Calculated properties

Crystal, Space group, Case, Functional, Remark, Calculated band gap [eV], measured
ordered Mg0.75Zn0.25O, "P-6m2, no. 187", -, r²SCAN, -, 3.0, -
ordered PdTe0.5Se0.5S, "Pc, no. 7", "ε = +3.6% along [001], all other strain components zero", GGA-PBEsol, doubtful: it relaxed to a cell whose proportions differ from the given one's by over 8%, 0.0, -
WMoSe4, -, sheet, HSE, -, 2.1, -
zirconium iron telluride (Zr6FeTe2), "P-62m, no. 189", uniaxial [1-100] strain of -1.5%, GGA-PBEsol, -, 0.0, -
ordered Ca0.5Sr0.5HfO3, "Pmm2, no. 25", -, PBE0+D3(BJ), -, 6.1, -
silver lithium tantalum oxide (AgLiTa2O6), "R3, no. 146", -, HSE06@PBE, -, 4.2, -
intermetallic AuCuSn8, "C222, no. 21", -, optB88-vdW, -, 0.0, -
GaBNAs, "P-6m2, no. 187", at a pressure of 2 GPa, HSE06+D3(BJ), -, 0.0, -
GaAlBN3, P3m1, -, GLLB-SC, -, 4.9, -
lead beryllium sulfide (PbBeS2), "P-6m2, no. 187", -, HSEsol, -, 1.6, -
InBNAs, "P3m1, no. 156", constrained to the InBNP lattice, DFT-LDA, -, 0.0, -
titanium oxide (TiO2), "P6222, no. 180", -, GFN1-xTB (tight binding), -, 3.1, TiO2 (phase not stated): band gap = 3.03 eV (0 K)
intermetallic RuCuAl4, "P4/mmm, no. 123", (110) in-plane biaxial strain of +1.5%, GGA-PBE, -, 0.0, -
lanthanum yttrium lutetium oxide (LaY2LuO6), "P3m1, no. 156", uniaxial [0001] strain of +1.5%, GGA-PBE, -, 3.9, -
beta-SnSe, "Cmcm, no. 63", (010) in-plane biaxial strain of +1.5%, GW (G0W0 from PBE), -, 0.7, "unstrained SnSe (orthorhombic distorted rock salt): band gap = 0.9 eV (300 K, indirect)"
cadmium chloride (CdCl2), "R-3m, no. 166", -, HSEsol, -, 4.7, "band gap = 6.4 eV (single crystal, near-normal-incidence reflectance)"